Computed values

formula  symmetry  case  experiment  method  remark  result
polar orthorhombic (Pca21) Hf0.5Zr0.5O2 with Ba on 6.25% of the cation sites and compensating vacancies on 3.12% of the O sites  -  (001) film at +2% biaxial strain, one quasi-random Hf15Zr15Ba2O62 cell  -  LDA  not checked against measurements  a 5.345 angstrom; b-axis lattice parameter 5.092 angstrom; unit-cell dimension along the c axis 5.005 angstrom
rutile TiO2 with 2 Lu for Ti and 1 O vacancy in 16 formula units  -  lowest arrangement found, stress-free, space group P1, the ideal rutile cell's axes a ≤ b  -  GGA-PBEsol  not checked against measurements; the rutile cell can't hold a distortion that may lower it  lattice constant a 4.633 angstrom; unit cell parameter b 4.652 angstrom; length of lattice vector c 3.016 angstrom; V_f.u. 32.47 Å3; maximum deviation from 90° of the angles between lattice vectors 2.5 deg
cubic (zinc blende) Al0.67Sc0.33N with 4.17% cation substitution by Ca and 4.17% anion substitution by O  -  stress-free, one quasi-random Al30Sc16Ca2N46O2 cell  -  LDA  not checked against measurements  a 4.525 angstrom
NaCl-type ZnO with Ca substituting 25% of the cations  -  stress-free, one quasi-random Zn36Ca12O48 cell  -  r²SCAN+rVV10  not checked against measurements  a 4.391 angstrom
wurtzite ZnO alloyed with Mg at 25% of cation sites, with Mg filling contiguous (0001) planes in turn  -  stress-free, Zn36Mg12O48 cell  -  r²SCAN  not checked against measurements  a 3.248 angstrom; unit-cell dimension along the c axis 5.173 angstrom
Mg and Ti co-doped wurtzite Al0.67Sc0.33N (8.33% and 8.33% of cation sites, respectively)  -  stress-free, one quasi-random Al24Sc16Ti4Mg4N48 cell  -  GGA-PBEsol  not checked against measurements  a 3.354 angstrom; unit-cell dimension along the c axis 4.789 angstrom
perovskite cell of 8 BaTiO3 units with 7 of its titanium atoms replaced by hafnium  -  one quasi-random cell, stress-free, space group Pm-3m, pseudocubic axes a ≤ b ≤ c  -  r²SCAN+rVV10  not checked against measurements  lattice constant a 4.143 angstrom; unit cell parameter b 4.143 angstrom; length of lattice vector c 4.143 angstrom; V_f.u. 71.13 Å3; mean metal–anion–metal bridging angle between octahedra 180.0 deg
HfGa  Pbcm, no. 57  axes c < b < a  a = 9.161, b = 8.51, c = 5.638 Å (polycrystal, powder X-ray diffraction, on the paper's own axes)  r²SCAN  -  lattice constant a 9.151 angstrom; unit-cell parameter b 8.500 angstrom; length of lattice vector c 5.640 angstrom
layered hexagonal Al0.75Sc0.25N alloyed with Gd (12.5% of the cation sublattice), flat layers imposed  -  stress-free, one quasi-random Al30Sc12Gd6N48 cell  -  r²SCAN  not checked against measurements  a 3.495 angstrom; unit-cell dimension along the c axis 4.414 angstrom
Hf0.5Zr0.5O2:Ti (Pca2₁, Ti on 6.25% of cation sites)  -  (111) film at +3% biaxial strain, one quasi-random Hf15Zr15Ti2O64 cell  -  LDA  not checked against measurements  a 5.265 angstrom; b-axis lattice parameter 5.037 angstrom; unit-cell dimension along the c axis 5.040 angstrom
TiO2 (rutile)  -  (111) film clamped to the lattice of MoO2, space group C2/c, the ideal rutile cell's axes a ≤ b  -  LDA  not checked against measurements  lattice constant a 4.689 angstrom; unit cell parameter b 4.689 angstrom; length of lattice vector c 2.895 angstrom; V_f.u. 31.77 Å3; maximum deviation from 90° of the angles between lattice vectors 3.1 deg
Hf0.5Zr0.5O2:Si (Pca2₁, Si on 9.38% of cation sites)  -  stress-free, one quasi-random Zr15Hf14Si3O64 cell  -  GGA-PBEsol  not checked against measurements  a 5.265 angstrom; b-axis lattice parameter 4.978 angstrom; unit-cell dimension along the c axis 5.044 angstrom
Ca/O co-substituted wurtzite AlN (8.33% of cation sites Ca, 8.33% of anion sites O)  -  stress-free, one quasi-random Al44Ca4N44O4 cell  -  HSE  not checked against measurements  a 3.159 angstrom; unit-cell dimension along the c axis 4.997 angstrom
random zinc-blende Ga0.5In0.5As alloy  -  -  -  r²SCAN  -  a 5.887 angstrom; average As-Ga bond length 2.478 angstrom; average As-In bond length 2.626 angstrom
Li4Ba3Sb4  Immm, no. 71  axes a < b < c  -  r²SCAN  without dispersion, so weakly bound layers or chains may lie too far apart  lattice constant a 5.024 angstrom; unit-cell parameter b 7.686 angstrom; length of lattice vector c 16.565 angstrom
layered hexagonal AlN alloyed with Sc (16.7% of the cation sublattice), flat layers imposed  -  clamped to the wurtzite phase's (0001) plane at -1% biaxial strain, one quasi-random Al40Sc8N48 cell  -  GGA-PBEsol  not checked against measurements  a 3.155 angstrom; unit-cell dimension along the c axis 4.482 angstrom
wurtzite GaN with Be on 12.5% of the cation sites and Hf on 12.5% of the cation sites  -  stress-free, one quasi-random Ga36Be6Hf6N48 cell  -  r²SCAN+rVV10  not checked against measurements  a 3.196 angstrom; unit-cell dimension along the c axis 5.102 angstrom
TiO2 (rutile)  -  (101) film at -0.5% biaxial strain, space group P21/c, the ideal rutile cell's axes  -  LDA  not checked against measurements  lattice constant a 4.541 angstrom; unit cell parameter b 4.529 angstrom; length of lattice vector c 2.923 angstrom; V_f.u. 30.05 Å3; maximum deviation from 90° of the angles between lattice vectors 0.5 deg
hexagonal AlN (layered, basal planes fixed flat) with 18.8% Zn cation-site occupancy and a compensating N-site vacancy fraction of 6.25%  -  stress-free, one quasi-random Al39Zn9N45 cell  -  LDA  not checked against measurements  a 3.314 angstrom; unit-cell dimension along the c axis 4.148 angstrom
layered hexagonal (held flat) ZnO with Mg on 50% of the cation sites  -  clamped to the wurtzite phase's (0001) plane at +3% biaxial strain, one quasi-random Zn24Mg24O48 cell  -  r²SCAN+rVV10  not checked against measurements  a 3.345 angstrom; unit-cell dimension along the c axis 4.427 angstrom
Al3Ir  P6_3/mmc, no. 194  -  c = 7.756 Å (Na3As type)  r²SCAN  -  lattice constant a 4.272 angstrom; length of lattice vector c 7.745 angstrom
wurtzite ZnO with Be on 8.33% of the cation sites  -  (0001) film at 0% biaxial strain, one quasi-random Zn44Be4O48 cell  -  r²SCAN+rVV10  not checked against measurements  a 3.178 angstrom; unit-cell dimension along the c axis 5.123 angstrom
Y-substituted wurtzite Al0.75Sc0.25N (4.17% cation-site substitution)  -  stress-free, one quasi-random Al34Sc12Y2N48 cell  -  r²SCAN+rVV10  not checked against measurements  a 3.249 angstrom; unit-cell dimension along the c axis 5.025 angstrom
Lu-substituted wurtzite GaN (8.33% cation-site substitution)  -  (0001) film at +1% biaxial strain, one quasi-random Ga44Lu4N48 cell  -  LDA  not checked against measurements  a 3.227 angstrom; unit-cell dimension along the c axis 5.135 angstrom